Simulation summary

Task: estimate the DFT-r2SCAN result for GaIrCr [#189].
Answer: formation enthalpy -0.3 eV/atom

Q: What does DFT-r2SCAN give for Mo2Ba3As4 [#12]?
A: The formation enthalpy is -0.9 eV/atom.

Q: What does DFT-r2SCAN give for WLaSr3N5 [#33]?
A: The ρ_calc is 6.02 g/cm3, the energy relative to competing phases is 41 meV per atom and the E_coh is 5.33 eV/atom.

Q: What does r2SCAN+U+rVV10 give for TiO2 [#59]?
A: The mean atomic volume is 11 A^3/atom.
In the lab, TiO2 (P42/mnm) shows a volume of 10.39 Å³/atom (diffraction).

Task: estimate the DFT-r2SCAN result for SnAlF7 [#63].
Answer: net spin moment 0.0 Bohr magnetons per atom

Q: What does PBEsol+DMFT at 600 K give for spinel Cu2GeO4 [#141] (double counting: following, bands: pbesol, kelvin: 600)?
A: The relative DMFT spectral weight of the magnetic ions at the poorer gap edge (taken as 0 for no gap or a gap set by a wide band) is 54 %.

Q: What does DFT-r2SCAN give for SnPtO4 [#10]?
A: The formation enthalpy is -1.2 eV/atom.

Q: What does DFT-r2SCAN give for Ga3ZnMn4 [#123]?
A: The net spin moment is 0.0 Bohr magnetons per atom.